Simulation summary

DFT-PBEsol gives Pb2GaVO6 (lead gallium vanadium oxide) in P4/mmm, tetragonal (at 4 GPa) (remark: doubtful: the k-mesh, or the interpolation on it, may be too coarse) a density of electronic states g(E) within roughly 0.2 eV on either side of the Fermi level of 0.067 states/eV per atom.
DFT-PBE gives HfTi2MoN4 (hafnium titanium molybdenum nitride) in P3m1, trigonal (at 1.5 GPa) a volume change of -0.532 %.
AM05 gives HfPdTe2S2 in P2/m, monoclinic (remark: doubtful: it includes the strain energy of another functional's geometry) a ΔHf of -0.57 eV/atom.
r2SCAN+D3(BJ) predicts that 1T-PtS2 in P-3m1 has a lowest zone-center optical phonon frequency (negative if imaginary) of 306.6 cm^-1.
WC gives NaAgCl2 in P4/mmm (+2.4% biaxial strain in the (110) plane, other dimensions held) a theoretical min. direct gap of 3.134 eV.
revPBE predicts that EuPd2Ge2 (europium palladium germanide) in P4/nmm, tetragonal (+1.5% biaxial strain in the (110) plane) (remark: doubtful) has a density of electronic states g(E) within roughly 0.2 eV on either side of the Fermi level of 0.534 states/eV per atom and a spin polarisation of the electronic states near the Fermi level of 2.01 %.
DFT-PBEsol gives bilayer strontium ruthenate in I4/mmm, tetragonal a magnetic moment of 0.28 μB/atom.
DFT (LDA) predicts that Li8GeO6 in P63cm, hexagonal (+1.5% uniaxial strain along [1-100]) has a me* of 0.64 m₀.
DFT (LDA) predicts that wurtzite boron phosphide in P63mc, hexagonal (remark: without LO-TO splitting) has a highest-frequency Γ mode without LO–TO splitting of 817 cm^-1. In the lab, BP (zinc blende, F-43m) shows a highest zone-centre phonon of 794 cm⁻¹ (300 K, Raman scattering).
DFT-r2SCAN gives LaYIn2O6 in P3m1 (at 6 GPa) a volume of 13.1 Å3/atom.
DFT (LDA) predicts that PtBi2 in P31m (-4.5% biaxial strain in the (0001) plane) has a volume of 24.4 Å3/atom. Experimentally, unstrained PtBi2 (Pa-3) has a volume of 25.09 Å³/atom (diffraction).
PBE+U predicts that Cs2MnSn3O9 (cesium manganese tin oxide) in P63/mmc, hexagonal has a volume of 15.8 Å3/atom.
DFT-PBE predicts that MgCu2SiO4 in P-3m1 (at 4 GPa) has a unit-cell parameter a of 2.917 angstrom, a lattice parameter c of 11.61 angstrom, a crystallographic density Dx of 4.727 g/cm^3, an average distance from each atom to its closest neighbor of 1.847 angstrom, a shortest Mg–neighbor distance in the first coordination shell of 2.018 angstrom and a maximum distance from Mg to its first-shell neighbors of 2.018 angstrom.
rSCAN predicts that TiTaNbN3 (titanium tantalum niobium nitride) in C2, monoclinic has a density of electronic states g(E) within roughly 0.4 eV on either side of the Fermi level of 0.400 states/eV per atom.
rigid-ion Morse (force field) gives MgSnO3 in R-3 (R-3 order with 62% unlike pairs) a total energy with respect to the R-3 configuration with 25% unlike-atom pairs of 50.39 meV per atom.
PET-MAD-S 1.6 (machine-learned potential) gives wurtzite silicon carbide a volume of 10.4 Å3/atom. As measured, it has a volume of 10.34 Å³/atom (diffraction).